First-principles data

We ran rev-vdW-DF2 on GeBi3SbTe7 in P3m1 and found that its calculated widest band gap in the vicinity of the Fermi level is 0.319 eV and its calculated gap between the highest occupied and lowest unoccupied levels is 0.319 eV.

In the lab, undoped PbI2 (P-3m1) shows a band gap of 2.32 eV (298 K, direct). We ran HSE on a selenium dopant on an iodine site (site 3 of 6) in 6H-lead(II) iodide (on 1 of 24 sublattice sites) and found that its calculated widest band gap in the vicinity of the Fermi level is 2.545 eV, its calculated gap between the highest occupied and lowest unoccupied levels is 0.104 eV, its net spin magnetic moment per cell is 1 μ_B and its largest local spin magnetic moment μ_spin is 0.271 μ_B.

When PZT 50/50 (Pb2ZrTiO6) in P4mm, tetragonal is calculated with GGA-PBE, the calculated widest band gap in the vicinity of the Fermi level is 1.724 eV and the calculated gap between the highest occupied and lowest unoccupied levels is 1.724 eV.

When neutral antisite magnesium on the calcium sublattice in CdMgCa2N2I2 in Cmm2, orthorhombic (32-atom supercell) is calculated with GGA-PBEsol, the calculated widest band gap in the vicinity of the Fermi level is 0.693 eV and the calculated gap between the highest occupied and lowest unoccupied levels is 0.693 eV.

When a carbon dopant on a nitrogen site in SD-Li2PNO2 (dopant: C, 12.5%) is calculated with AM05, the calculated widest band gap in the vicinity of the Fermi level is 4.324 eV and the calculated gap between the highest occupied and lowest unoccupied levels is 0.920 eV.

When neutral antisite germanium on the silicon sublattice in Ge2SiN4 in I-42d, tetragonal (28-atom supercell) is calculated with GGA-PBEsol, the calculated widest band gap in the vicinity of the Fermi level is 2.514 eV and the calculated gap between the highest occupied and lowest unoccupied levels is 2.514 eV.

We ran GGA-PBE on a hafnium dopant on a tantalum site in barium cadmium tantalate (Ba3CdTa2O9) in P-3m1, trigonal (on 1 of 4 sublattice sites) and found that its calculated widest band gap in the vicinity of the Fermi level is 3.531 eV and its calculated gap between the highest occupied and lowest unoccupied levels is 0.000 eV.

As measured, undoped ScN (rock salt, Fm-3m) has a band gap of 1.2 eV (ARPES). When a cadmium dopant on a scandium site in zinc blende scandium mononitride (on 1 of 16 sublattice sites) is calculated with HSE03, the calculated widest band gap in the vicinity of the Fermi level is 3.028 eV, the calculated gap between the highest occupied and lowest unoccupied levels is 0.000 eV, the net spin magnetic moment per cell is 1 μ_B and the largest local spin magnetic moment μ_spin is 0.166 μ_B.